Calculated properties

| formula | symmetry | system | method | result | expt. |
|---|---|---|---|---|---|
| yttrium oxide | Pmma, #51 | - | r2SCAN | density 5.01 g/cm³; cohesive energy 7.12 eV/atom | Y2O3 (Ia-3): cohesive energy 7.21 eV per atom (with the zero-point motion left in, extrapolated to 0 K, from enthalpies of formation and atomisation); Y2O3 (cubic, Ia-3): density 5.03 g/cm³ (theoretical density) |
| Ba2FeSnO6 | I4mm | pair: Fe Sn | a learned potential | cost of the cheapest exchange of two atoms by a learned potential, in cells that it relaxed and DFT didn't -0.59 eV; height of the lowest other order in the smallest cells, or in any if it lies clearly below the crystal, by a learned potential, in cells that it relaxed and DFT didn't -26 meV per atom | - |